DFT results

PBEsol+U+SOC run on RbFeO₆Cl in P312, #149 (remark: doubtful: the run may have ended in a false, metastable or unconverged electronic or spin state) finished: highest spin moment of any atom = 2.218 μB, magnitude of the largest atomic orbital magnetic moment = 0.660 μB
r2SCAN meta-GGA run on Ba₂AlNbO₆ (barium aluminum niobate) in Fm3̄m, #225, under uniaxial strain of +1% in the [111] direction (remark: without LO-TO splitting) finished: maximum zone-center phonon frequency (no LO-TO splitting) = 754 1/cm
r2SCAN meta-GGA run on AgCd₂InS₄ in I4̄2m, #121, biaxially strained by -1.5% in the (001) plane finished: average volume per atom = 25 Å³/atom
PBEsol+SOC run on CrRu₂Ga in Fm3̄m, #225, at the lattice parameters of CrMn₂Ga finished: near-Fermi-level density of states (DOS, window half-width ≈ 0.2 eV) = 1.061 states/eV per atom, highest spin moment of any atom = 1.624 μB, magnitude of the largest atomic orbital magnetic moment = 0.025 μB
HSEsol run on AlSb (aluminium antimonide) in P6₃/mmc, #194, biaxially strained by -2% in the (0001) plane finished: near-Fermi-level density of states (DOS, window half-width ≈ 0.2 eV) = 0.290 states/eV per atom, average vF = 8.169 10⁵ m/s, direction-averaged in-plane stress σip (positive for tension) = -2.434 GPa
DFT (PBEsol) run on AuNi₂Sn in P4/mmm, #123 finished: C13 = 158.5 GPa, C33 = 197.0 GPa, C44 = 82.53 GPa, direction-averaged ωp = 4.419 eV, unscreened plasma energy in the basal plane = 4.700 eV, Drude plasma energy ħω_p along the c axis = 3.796 eV
r2SCAN meta-GGA run on AgGaSe₂ (silver gallium diselenide) in R3̄m, #166, at the lattice parameters of AgInSe₂ (remark: without LO-TO splitting) finished: maximum zone-center phonon frequency (no LO-TO splitting) = 182 1/cm; vs observed: unstrained AgGaSe2 (I-42d): highest zone-centre phonon 254.8 cm⁻¹ (Raman scattering)
PET-MAD-S 1.6 (machine-learned potential) run on ordered In₀.₆Al₀.₄P₀.₈As₀.₂ in R3m, #160 finished: average volume per atom = 24 Å³/atom
DFT (PBEsol) run on YGa₄BN₆ in P3m1, #156 finished: me* = 0.22 m_0
r2SCAN meta-GGA run on MgAg₂SiSe₄ in I4̄2m, #121 finished: frequency of the lowest Γ-point optical mode (negative values denote imaginary frequencies) = 38.70 1/cm
HSE06 hybrid DFT run on TaNb₂Co₆Ga₃ in Immm, #71 finished: average volume per atom = 13 Å³/atom
PET-OMat-S (machine-learned potential) run on NbW3CN3 in P3m1 finished: average volume per atom = 11 Å³/atom